1. YbBe2H6 (#2): r2SCAN meta-GGA imaginary part of the interband dielectric function at 3 eV 1.0, imaginary part of the interband dielectric function at 5 eV 2.1
2. Mg2InBi (#11): r²SCAN+rVV10 partial DOS of In 5s states at EF per eV and In atom 0.090, partial DOS of In 5p states at EF per eV and In atom 0.35, partial DOS of Bi 6s states at EF per eV and Bi atom 0.026, partial DOS of Bi 6p states at EF per eV and Bi atom 0.34
3. Pd2PtGa (P4/mbm): r2SCAN meta-GGA 4d orbital population per Pd atom (occupied states) 9.3, normalized first moment of the occupied Pd 4d projected density of states about EF -2.82 eV, 5d orbital population per Pt atom (occupied states) 9.0, normalized first moment of the occupied Pt 5d projected density of states about EF -2.91 eV, 4s orbital population per Ga atom (occupied states) 1.2, normalized first moment of the occupied Ga 4s projected density of states about EF -6.94 eV
4. SrCoF4 (I41/a): r²SCAN+U distance between the nearest cobalt and fluorine atoms 1.95 angstrom, distance between the nearest strontium and fluorine atoms 2.47 angstrom
5. α-stannous sulfide: r²SCAN+rVV10 formation energy from the elements -0.51 eV per atom; vs experiment: formation enthalpy -100 kJ/mol, or -0.5182 eV/atom (298 K)
6. dialuminum tritelluride (#9): r²SCAN+rVV10 elastic constant C46 -6.9 GPa
7. Li2SnSe3 (#9): GW (G0W0@r²SCAN) calculated band gap Eg 2.83 eV
8. Ta (Pm-3n): r2SCAN meta-GGA unscreened Drude plasma frequency ħω_p 2.55 eV, first (lowest) plasmon energy 21.75 eV, plasmonic figure of merit −ε′/ε″ at 633 nm 0.21, solar energy absorption of an opaque layer 37 %, daylight transmittance of a 10 nm film 20 %, mean imaginary part of the interband dielectric function from 800 to 2500 nm 62; vs experiment: Ta (Im-3m): plasma energy 7.2 eV (295 K, Drude fit)
9. InGa2Ge2 (#139): r2SCAN meta-GGA reflectivity at 450 nm 73 %, reflectivity at 550 nm 73 %, reflectivity at 633 nm 70 %, reflectivity at 650 nm 70 %
10. Sn4AsTeSe2 (#10): r²SCAN+rVV10 distance between the nearest tin and arsenic atoms 2.93 angstrom, distance between the nearest tin and selenium atoms 2.93 angstrom, distance between the nearest tin and tellurium atoms 3.06 angstrom
11. ScMnCu4 (#216): r2SCAN meta-GGA mean net atomic charge of Sc from Bader analysis 1.57 e, mean net atomic charge of Mn from Bader analysis 0.46 e, mean net atomic charge of Cu from Bader analysis -0.51 e
12. SmCoGa5 (P4/mmm): r2SCAN meta-GGA average Bader volume per Sm atom 17.5 Å^3, average Bader volume per Co atom 14.1 Å^3, average Bader volume per Ga atom 18.0 Å^3
13. LiAcI4 (#12): r²SCAN+SOC valence-band spin splitting Δv 0.00 meV, spin-splitting parameter α of the valence band 0.00 eV Å, spin-splitting energy ΔE (CB) 0.00 meV, coefficient α of the linear-in-k spin splitting in the conduction band 0.00 eV Å
14. LaNiIrSn2 (P4/nmm): r2SCAN meta-GGA imaginary part of the interband dielectric function at 0.5 eV 59, imaginary part of the interband dielectric function at 0.75 eV 29, imaginary part of the interband dielectric function at 1 eV 22, imaginary part of the interband dielectric function at 1.25 eV 19, imaginary part of the interband dielectric function at 1.5 eV 20, imaginary part of the interband dielectric function at 2 eV 19
15. Bi6GeTe10 (#166): r²SCAN+rVV10 electron band mass 0.34 m_e
16. La5YGa6 (Cmmm): r2SCAN meta-GGA formation energy from the elements -0.62 eV per atom
17. K2TiS3 (#15): r²SCAN+rVV10 elastic constant C44 21.2 GPa, elastic constant C55 4.7 GPa, elastic constant C66 9.1 GPa, elastic constant C15 0.9 GPa, elastic constant C25 -3.1 GPa, elastic constant C35 3.2 GPa
18. keatite (SiO2) (P43212): r2SCAN meta-GGA average Bader volume per Si atom 2.7 Å^3, average Bader volume per O atom 19.0 Å^3
19. Y2MgCBi (#123): r2SCAN meta-GGA principal component of the electric field gradient at the yttrium site -22.9 ×10²¹ V/m², ηQ(Y) 0.07, principal component of the electric field gradient at the magnesium site -5.06 ×10²¹ V/m², ηQ(Mg) 0.00, magnitude of the Mg quadrupole coupling constant 24.3 MHz, frequency of the uppermost Mg NQR line 7.30 MHz
20. CaPdZnAl (R3m): r2SCAN meta-GGA average volume per atom 21.0 Å³/atom
21. SrYSi4N7 (#186): r2SCAN meta-GGA average volume per atom 11.8 Å³/atom; vs experiment: volume 11.57 Å³/atom (diffraction)
22. LiBrF6 (C2/m): r²SCAN+rVV10 electron band mass 2.80 m_e
23. PtTiS4 (#10): r²SCAN+rVV10 electron band mass 0.79 m_e
24. Fe8Ga (#139): r2SCAN meta-GGA net magnetization 2.32 μ_B/atom
25. Sc3Co2In3 (#71): r2SCAN meta-GGA net magnetization 0.00 μ_B/atom
26. C10H18P2Sn (#15): r²SCAN+rVV10 shifted to the HSE06 gap long-wavelength refractive index 1.97, optical permittivity ε_opt 3.87, real part of the complex refractive index at 589 nm 2.07, birefringence in the long-wavelength limit 0.177, refractive-index anisotropy at 589 nm 0.245, Abbe's number 12
27. KErTe2 (#166): r²SCAN+rVV10 average Bader volume per K atom 22.1 Å^3, average Bader volume per Er atom 17.1 Å^3, average Bader volume per Te atom 48.9 Å^3
28. tetradymite (Bi14Te13S8): HSE06 hybrid DFT calculated minimum direct band gap 0.83 eV
29. PdAuSb (#107): r2SCAN meta-GGA average volume per atom 18.8 Å³/atom
30. Co5(HPO4)2(PO4)2·4H2O (C2/c): r²SCAN+U magnetic polarization J 0.098 T
31. BaAsN (#12): r²SCAN+rVV10 electronic density of states at the Fermi level N(EF) 0.43 per eV per atom
32. C15H10N4O2 (#2): r²SCAN+rVV10 mean net atomic charge of C from Bader analysis 0.37 e, mean net atomic charge of H from Bader analysis 0.12 e, mean net atomic charge of O from Bader analysis -1.22 e, mean net atomic charge of N from Bader analysis -1.07 e